Simulation summary

Q: What does DFT-r2SCAN give for CsKClI [No. 123]?
A: The average volume per atom is 47 A^3/atom.

Q: What does rev-vdW-DF2 give for GeSb2Se2Te2 [R3m]?
A: The average volume per atom is 28 A^3/atom.

Task: estimate the DFT-PBE result for ScInO3 [No. 12].
Answer: average volume per atom 13 A^3/atom

Q: What does MACE-MPA-0 (machine-learned potential) give for Co6Ni2SiGe3 [Pm]?
A: The average volume per atom is 11 A^3/atom.

As measured, Nb5Te4 (I4/m) has a volume of 21.63 Å³/atom (diffraction).
Task: estimate the DFT-PBEsol result for Nb5Te4 [No. 87].
Answer: average volume per atom 21 A^3/atom

Q: What does SevenNet-0 (machine-learned potential) give for TiNb2Al9 [No. 12]?
A: The average volume per atom is 16 A^3/atom.

Q: What does MACE-MPA-0 (machine-learned potential) give for FeCoB2 [No. 38]?
A: The average volume per atom is 8 A^3/atom.

Experimentally, Ta2O5 (Pmmm) has a volume of 12.73 Å³/atom (diffraction).
Q: What does DFT-r2SCAN give for Ta2O5 [Cmmm]?
A: The average volume per atom is 14 A^3/atom.

Q: What does MACE-MPA-0 (machine-learned potential) give for HfTiV2O8 [No. 21]?
A: The average volume per atom is 12 A^3/atom.

Task: estimate the PBE+D3(BJ) result for ordered Bi2S1.5Te1.5 [No. 12].
Answer: average volume per atom 30 A^3/atom

Task: estimate the PET-MAD-S 1.6 (machine-learned potential) result for RuRh [C2/m].
Answer: average volume per atom 14 A^3/atom

Q: What does DFT-PBE give for InBAsP [I212121]?
A: The average volume per atom is 19 A^3/atom.

Q: What does DFT-PBEsol give for ScIn4AlN6 [No. 6]?
A: The average volume per atom is 12 A^3/atom.

Q: What does DFT-PBE give for Pb4SnS2Se3 [No. 166]?
A: The average volume per atom is 28 A^3/atom.

Task: estimate the DFT-PBEsol result for IrPtCo2Ni4Si8 [Cm].
Answer: average volume per atom 12 A^3/atom

Task: estimate the Stillinger-Weber (force field) result for ordered HgTe0.75Se0.25 [No. 215].
Answer: average volume per atom 32 A^3/atom

Task: estimate the vdW-DF2 result for CuCrBr4 [P2/m].
Answer: average volume per atom 28 A^3/atom

Q: What does PET-MAD-S 1.6 (machine-learned potential) give for Al2Ru [No. 225]?
A: The average volume per atom is 17 A^3/atom.

Q: What does SevenNet-0 (machine-learned potential) give for BaGaSn4 [P3m1]?
A: The average volume per atom is 30 A^3/atom.

Task: estimate the DFT-PBE result for ordered Sn0.5Ge0.5 [No. 164].
Answer: average volume per atom 30 A^3/atom

Measurements on SiO2 (Cc) find a volume of 14.65 Å³/atom (diffraction).
Q: What does PET-MAD-S 1.6 (machine-learned potential) give for SiO2 [No. 9]?
A: The average volume per atom is 15 A^3/atom.

Experiment gives Sr (Fm-3m) a volume of 56.32 Å³/atom (diffraction).
Q: What does DFT-PBEsol give for hcp Sr?
A: The average volume per atom is 52 A^3/atom.

Q: What does r2SCAN+D3(BJ) give for AlB3N2P2 [No. 11]?
A: The average volume per atom is 13 A^3/atom.

Experimentally, Al2Cu (I4/mcm) has a volume of 14.96 Å³/atom (diffraction).
Task: estimate the PET-OMat-S (machine-learned potential) result for Al2Cu [P-3m1].
Answer: average volume per atom 15 A^3/atom

As measured, Si (Fd-3m) has a volume of 20.02 Å³/atom (diffraction).
Q: What does DFT-PBE give for Si?
A: The average volume per atom is 21 A^3/atom.

Task: estimate the DFT-PBEsol result for Ag3CuAu2In2 [No. 25] (remark: doubtful).
Answer: average volume per atom 18 A^3/atom

Q: What does PET-MAD-S 1.6+D3(BJ) (machine-learned potential) give for HfZrI8 [P2]?
A: The average volume per atom is 40 A^3/atom.

Experiment gives AlN (P63mc) a volume of 10.43 Å³/atom (diffraction).
Q: What does revPBE give for cubic AlN [No. 216]?
A: The average volume per atom is 11 A^3/atom.

Q: What does MACE-MPA-0 (machine-learned potential) give for Cu3AlIn2O6 [No. 12]?
A: The average volume per atom is 13 A^3/atom.

Task: estimate the DFT-PBE result for ordered Al0.25In0.75 [No. 221].
Answer: average volume per atom 25 A^3/atom

When EuAl2Si2 (P-3m1) is measured, the volume is 21.98 Å³/atom (293 K, diffraction).
Task: estimate the PET-OMat-S (machine-learned potential) result for EuAl2Si2 [No. 164].
Answer: average volume per atom 21 A^3/atom

Task: estimate the DFT-r2SCAN result for CoP2 [P21/c].
Answer: average volume per atom 13 A^3/atom